DFT results

Ge2TeSe [R3m] by r2SCAN+rVV10 -> modulus of rigidity 15.5 GPa, Young's modulus E 39.9 GPa, ν 0.28, density 5.44 g/cm³, bulk modulus 26.3 GPa, A_U 1.4; vs lab value: Ge2TeSe (alloy, R3m): bulk modulus 43 GPa (synchrotron powder XRD in a diamond anvil cell)
tetragonal BaCu6As2 [P4/mmm] by r²SCAN -> bulk modulus B_0 76 GPa